1. CaRbCsH$_{4}$ (space group I4mm): r2SCAN+D4 average volume per atom 22.0 Å³ per atom
2. ZnPbF6 (space group R-3), +1% uniaxial strain along [1-100]: PBE0+SOC average volume per atom 15.2 Å³ per atom [measured: unstrained ZnPbF6 (R-3): volume 13.86 Å³/atom (diffraction)]
3. PtSr$_{2}$H$_{4}$ (space group I4/mmm): DFT (r2SCAN) average volume per atom 14.7 Å³ per atom
4. TaRu5 (space group Cmmm): MACE-MPA-0 (machine-learned potential) average volume per atom 14.7 Å³ per atom
5. MgHfN2 (space group R-3m), at 10 GPa: SevenNet-l3i5 (machine-learned potential) average volume per atom 10.9 Å³ per atom
6. Sr5SSe4 (space group I4/mmm), at 1 GPa: DFT (r2SCAN) average volume per atom 29.6 Å³ per atom
7. Bi$_{3}$Al$_{3}$CdZn$_{2}$Te$_{3}$ (space group Cm): hybrid DFT (HSE06) average volume per atom 31.5 Å³ per atom
8. Zr2CuGe (space group P4/mmm): DFT (PBEsol) average volume per atom 17.4 Å³ per atom
9. LaSi$_{2}$NbO$_{8}$ (space group I$\bar{4}$m2): DFT (r2SCAN) average volume per atom 11.9 Å³ per atom
10. Zn$_{2}$LiNaK$_{2}$O$_{4}$ (space group Cm): DFT (r2SCAN) average volume per atom 14.2 Å³ per atom
11. ZnCu$_{2}$SiS$_{3}$Te (space group Cm): r2SCAN+rVV10 average volume per atom 19.6 Å³ per atom
12. GeSiN2O (space group Cm), +1% biaxial strain in the (001) plane: PET-MAD-S 1.6 (machine-learned potential) average volume per atom 13.0 Å³ per atom
13. ZrGa2-type Al$_{2}$Ti: PET-OMat-S (machine-learned potential) average volume per atom 15.9 Å³ per atom [measured: volume 16.09 Å³/atom (diffraction)]
14. NbZrB$_{4}$ (space group Pmmm), 1 + 1 superlattice: DFT-LDA average volume per atom 9.4 Å³ per atom
15. Al$_{4}$In$_{2}$N$_{5}$As (space group Cm): PET-OMat-S (machine-learned potential) average volume per atom 13.9 Å³ per atom
16. Co7Al2 (space group P-3m1): PET-OMat-S (machine-learned potential) average volume per atom 11.4 Å³ per atom
17. HfLi$_{2}$Cl$_{6}$ (space group R$\bar{3}$): DFT-LDA average volume per atom 20.5 Å³ per atom
18. PtIrSi (space group F$\bar{4}$3m): DFT (PBEsol) average volume per atom 14.8 Å³ per atom
19. MnPd5 (space group P4/mmm): MACE-MPA-0 (machine-learned potential) (remark: not the ground state) average volume per atom 15.4 Å³ per atom
20. Sn$_{2}$Pb$_{3}$SeTe$_{4}$ (space group I4mm), +1.2% uniaxial strain along [100]: DFT (r2SCAN) average volume per atom 33.3 Å³ per atom
21. Zn2SSe (space group P3m1), at 4 GPa: DFT (PBEsol) average volume per atom 19.7 Å³ per atom
22. Al$_{2}$GaScN$_{4}$ (space group Cmmm), +1% biaxial strain in the (100) plane: mBEEF average volume per atom 9.5 Å³ per atom
23. Cs4RbAgO2Te (space group P4/mmm): MACE-MPA-0 (machine-learned potential) average volume per atom 38.9 Å³ per atom
24. Ga$_{2}$FeSi (space group P6$_{3}$/mmc): HISS average volume per atom 12.9 Å³ per atom